Computed values

Task: estimate the revTPSS result for BaGe7P12 [R-3].
Answer: calculated band gap 1.1 eV
In the lab, it shows a band gap of 1.6 eV (powder, diffuse reflectance).

Q: What does TM give for the (010) surface of NiSn2 [Pnma] (4.0 Å film)?
A: The E_vac − E_F is 4.5 eV.

Task: estimate the r²SCAN result for PdNiCu [No. 107].
Answer: DOS near E_F (about ±0.4 eV) 0.975 states/eV per atom, spin polarization near E_F -62.96 % and maximum local spin moment 0.712 μ_B

Q: What does r2SCAN+SOC give for Mg substituting for Sn in A15 V3Sn [Pm-3n] (1 in 8)?
A: The DOS near E_F (about ±0.4 eV) is 1.319 states/eV per atom.

Task: estimate the HISS result for the (11-20) surface of RaCa2As2 [P-3m1] (9.7 Å film).
Answer: ionization energy 4.0 eV

Task: estimate the GGA-PBEsol result for the (100) Hf2Ni2Sn surface [No. 136] (10.5 Å thick film).
Answer: E_vac − E_F 3.9 eV

Task: estimate the r²SCAN result for the (110) Hf5MnRh4 surface [No. 123] (4.5 Å thick film) (remark: doubtful).
Answer: E_vac − E_F 3.9 eV

Task: estimate the TASK result for Se-site Bi (Bi_Se) in a sheet of ordered SnS1.5Se0.5 (substituted fraction x = 1/6).
Answer: total magnetic moment per cell 1 μ_B and maximum local spin moment 0.336 μ_B

Q: What does HSE give for double perovskite MgLa2GeO6?
A: The calculated width of the largest electronic gap close to E_F is 6.146 eV and the calculated ε(lowest unoccupied) − ε(highest occupied) is 6.146 eV.

Task: estimate the GGA-PBEsol result for Nb-site Sc (Sc_Nb) (site 3 of 3) in Nb7Au [No. 123] (substituted fraction x = 1/28).
Answer: substitution energy 0.0 eV

Task: estimate the rMS-RPBEl result for Ga substituting for Al in VMoMnFeAl [R3m] (1 in 7) (remark: doubtful: it includes the strain energy of another functional's geometry).
Answer: substitution energy 0.3 eV

Q: What does HSE12 give for the (100) CaAu4Cd2 surface [No. 139] (7.1 Å thick film) (remark: doubtful)?
A: The DOS near E_F (about ±0.2 eV) is 0.274 states/eV per atom.

Q: What does rev-vdW-DF2 give for Hf2Zr3C2N3 [No. 139]?
A: The DOS near E_F (about ±0.2 eV) is 0.249 states/eV per atom.

Q: What does HSE give for IrRhAl2 [No. 225]?
A: The DOS near E_F (about ±0.2 eV) is 0.209 states/eV per atom and the mean carrier speed at the Fermi energy is 5.987 10⁵ m/s.

Q: What does mBEEF give for Se-site N (N_Se) in a sheet of SbSeCl (substituted fraction x = 1/10) (remark: doubtful)?
A: The total magnetic moment per cell is 0.500 μ_B and the maximum local spin moment is 0.042 μ_B.

Task: estimate the GGA-PBEsol result for Mo4Mn5CrFe2 [No. 12].
Answer: V/N 12 Å³ per atom

Q: What does r²SCAN give for a neutral Mg vacancy in MgAuF5 [P-1] (28-atom cell)?
A: The calculated ε(lowest unoccupied) − ε(highest occupied) is 0.000 eV.

Task: estimate the r2SCAN+D3(BJ) result for Mo2VReS8 [No. 44].
Answer: CBM effective mass 0.72 m0

Task: estimate the HSE result for Ag substituting for Hf in HfPtSi [Pnma] (1 in 8).
Answer: calculated ε(lowest unoccupied) − ε(highest occupied) 0.000 eV

Q: What does optB88-vdW give for Ta3Nb3PdPt [R3]?
A: The calculated band gap is 0.0 eV.

Task: estimate the PBEsol+D3(BJ) result for a neutral Cl vacancy (V_Cl) in ordered LiCl0.5Br0.5 [No. 115] (32-atom supercell, referenced to the pure elements) (remark: doubtful: it includes the strain energy of another functional's geometry).
Answer: ΔE_f 5.1 eV

Q: What does M05 give for a neutral P-on-Sb antisite (P_Sb) (next to 3 Ga and 1 In) in In2Ga3P3Sb2 [No. 8] (30-atom simulation cell) (remark: doubtful)?
A: The calculated width of the largest electronic gap close to E_F is 0.594 eV and the calculated ε(lowest unoccupied) − ε(highest occupied) is 0.594 eV.

Task: estimate the PET-OMAD-S+D3(BJ) (machine-learned potential) result for a neutral As vacancy (V_As) (next to 6 Nb) in TaNb7As3P5 [No. 5] (32-atom supercell, referenced to the pure elements).
Answer: ΔE_f 4.1 eV

Q: What does GGA-PBEsol give for the (100) LaIr2In2 surface [No. 139] (6.4 Å thick film)?
A: The E_vac − E_F is 4.1 eV.

Task: estimate the HISS result for a (010) film of MgCdZn3Te5 (about 9 Å thick (on the ordered crystal's own axes), with Se for the outermost Te).
Answer: calculated band gap 2.9 eV

Q: What does vdW-DF2 give for the (100) ordered Mg0.5Zn0.5O surface [No. 51] (14.8 Å thick film)?
A: The ionization energy is 5.6 eV.

Q: What does r²SCAN give for K2NH5 [No. 8]?
A: The Hill-averaged shear modulus G_H is 4.52 GPa, the VRH Young's modulus is 12.09 GPa, the highest Γ-point phonon frequency of the simulation cell is 3295 1/cm, the VRH Poisson's ratio is 0.336, the polycrystalline P-wave velocity is 3.769 km s⁻¹ and the transverse elastic wave velocity in the polycrystal is 1.873 km s⁻¹.

Task: estimate the DD-RSH-CAM result for a neutral Al-on-Se antisite (Al_Se) in copper aluminum diselenide [No. 84] (32-atom simulation cell) (remark: doubtful).
Answer: calculated width of the largest electronic gap close to E_F 1.472 eV
Experimentally, undoped CuAlSe2 (chalcopyrite, I-42d) has a band gap of 2.71 eV.

Q: What does SOGGA give for Po-site Sn (Sn_Po) in TiPo [No. 194] (substituted fraction x = 1/18) (remark: doubtful: it includes the strain energy of another functional's geometry)?
A: The substitution energy is 0.8 eV.

Q: What does r²SCAN give for a neutral Ru vacancy (V_Ru) (14-fold site) in Ru3PtGa4 [No. 166] (32-atom simulation cell)?
A: The average displacement of first-nearest-neighbor atoms away from the defect site is -0.022 angstrom and the largest displacement of a host atom is 0.055 angstrom.

Q: What does MACE-MPA-0 (machine-learned potential) give for the (110) surface of LiTl [Pm-3m] (7.2 Å film)?
A: The γ_surf is 0.4 J m⁻².

Task: estimate the MS-PBEl result for Ti4Fe [I4/m].
Answer: DOS near E_F (about ±0.2 eV) 1.228 states/eV per atom